orthorhombic perovskite YScO<sub>3</sub>; Boltzmann equation in r2SCAN; r2SCAN BTE coherent share of κ<sub>lat</sub> at room temperature: 16.76 %; ratio of maximum to minimum directional lattice thermal conductivity at room temperature from the Boltzmann transport equation with the r2SCAN functional: 1.08; smallest principal value of the lattice thermal conductivity tensor at room temperature from the Boltzmann transport equation with r²SCAN: 3.33 W m-1 K-1; average frequency-normalised phonon linewidth at room temperature (Boltzmann transport, r2SCAN): 3.37 %; Tr(κ<sub>L</sub>)/3 (r2SCAN, T = 300 K): 3.48 W m-1 K-1; vs experiment: YScO3 (cubic sesquioxide, Ia-3): thermal conductivity 4.1 W/(m K) (single crystal, undoped)
BeHgSi2Sb4 (I-4), (100) surface; r2SCAN; valence band maximum below the vacuum level: 4.81 eV
ErCu4Ge2 (P4_2/mnm); r2SCAN, harmonic; phonon cutoff frequency from r2SCAN: 260 cm^-1; minimum r2SCAN phonon frequency at cell-doubling zone-boundary points (negative if imaginary): 52 cm^-1; upper bound over lower bound of the lowest forbidden phonon frequency range (DFT-r2SCAN, 1 if there is none): 1.03; one-dimensional root-mean-square displacement of germanium at 0 K from r2SCAN: 0.0401 Å; average vibrational frequency of Ge (r2SCAN): 177 cm^-1; mean force constant of Ge (r2SCAN): 152 N/m
Ca<sub>2</sub>RuIrO<sub>6</sub> (P2<sub>1</sub>/c, no. 14); r2SCAN (remark: the magnetic order is undecided); maximum atomic magnetic moment μ<sub>max</sub>: 1.32 Bohr magnetons; saturation magnetic polarisation J<sub>s</sub>: 0.31 T; absolute DOS spin polarization at E<sub>F</sub>: 96 %; ferromagnetic stabilization energy relative to the lowest competing magnetic order: 3 meV per magnetic atom
CaMg8 (I4/mmm); r2SCAN; compression modulus: 35 GPa
Bi2O2(TeO3) (Aem2); r2SCAN+D4; computed energy gap: 2.59 eV; vs experiment: band gap 3.21 eV
SrNiAs2 (Cmcm); r2SCAN; atomic volume: 19.9 Å³/atom
Nb<sub>4</sub>Co<sub>4</sub>Si<sub>7</sub>(310) surface (I4/mmm, no. 139), no spin; r2SCAN; specific surface energy: 2.52 J/m^2
ZnS (P6<sub>2</sub>22, no. 180); strained cells' levels (r2SCAN, without spin-orbit coupling); deformation potential constant E<sub>1</sub> for electrons: 8.0 eV
MnCoAl2 (I4/mmm), (112) surface; r2SCAN; workfunction: 4.62 eV
Cs<sub>2</sub>NiCl<sub>5</sub> (P4/mmm, no. 123); r2SCAN (remark: without scattering by spins); BTE-calculated LTC along the a axis at room temperature using r2SCAN: 0.46 W m-1 K-1; component of the lattice thermal conductivity tensor along b at room temperature (DFT-r2SCAN, BTE): 0.46 W m-1 K-1; c-axis phonon thermal conductivity κ<sub>ph</sub> at room temperature (Boltzmann transport equation, r²SCAN meta-GGA): 0.88 W m-1 K-1; isotopically pure average lattice thermal conductivity at room temperature (r2SCAN, BTE): 0.60 W m-1 K-1; maximum directional lattice thermal conductivity at room temperature from the Boltzmann transport equation with r2SCAN: 0.88 W m-1 K-1
alpha-Pt<sub>2</sub>Si(001) surface; PBEsol; specific surface energy: 1.66 J/m^2
CuGaSeS (I2<sub>1</sub>2<sub>1</sub>2<sub>1</sub>, no. 24); HSE06; computed E<sub>g</sub>^dir: 1.80 eV; vs experiment: CuGaSeS (I-42d): optical gap 1.92 eV (absorption)
TiFeNi<sub>6</sub> (Fm-3m, no. 225); r2SCAN; computed energy gap: 0.00 eV
Ta3WSe2S6 (Imm2); rev-vdW-DF2; net magnetization: 0.00 Bohr magnetons per atom
chalcopyrite MgSiP<sub>2</sub>; HSEsol, of the electrons alone, at long wavelengths; birefringence Δn: 0.038; refr. index: 2.754
Tl2HgSnS4 (I-42m); r2SCAN, of the electrons alone, at long wavelengths; birefringence Δn: 0.241; refr. index: 2.758
Ra<sub>2</sub>DyNbO<sub>6</sub> (Fm-3m, no. 225); r2SCAN (remark: 4f moments left out); net magnetization: 0.00 Bohr magnetons per atom
FeAl<sub>2</sub>S<sub>4</sub> (P-3m1, no. 164); HSE06; computed energy gap: 2.38 eV
ZnSc<sub>2</sub>O<sub>4</sub> (Fd-3m, no. 227); HSE06; a-axis lattice thermal conductivity at room temperature (BTE, HSE06): 15.17 W m-1 K-1; bb component of the lattice thermal conductivity tensor at room temperature (BTE with HSE06 force constants): 15.17 W m-1 K-1; κ<sub>L</sub>,c (300 K, BTE, HSE06): 15.17 W m-1 K-1; phonon MFP at 50% of cumulative κ<sub>L</sub> at room temperature from the HSE06 Boltzmann transport equation: 82.6 nm; mean phonon thermal conductivity κ<sub>ph</sub> at room temperature for isotopically pure material (Boltzmann transport, HSE06): 15.33 W m-1 K-1; proportion of heat-carrying phonon scattering due to 4-phonon interactions at room temperature (Peierls-Boltzmann equation, HSE06 hybrid functional): 5.3 %
CsV<sub>3</sub>O<sub>6</sub>(SeO<sub>3</sub>)<sub>2</sub> (P6<sub>3</sub>, no. 173); r2SCAN+U; modulus of rigidity (G): 24 GPa; Young's modulus (Y): 59 GPa
PaOI2 (R3m); HSE06; computed E<sub>g</sub>^dir: 1.85 eV
Pd5GaP (P4/mmm); r2SCAN; ΔE<sub>f</sub>: -0.58 eV per atom
Li5Ag (C2/m); PBEsol; D<sub>calc</sub>: 2.29 g/cc; decomposition energy ΔE<sub>d</sub> (compound minus competing phases): 1 meV atom⁻¹; total DOS at the Fermi energy: 0.42 per eV per atom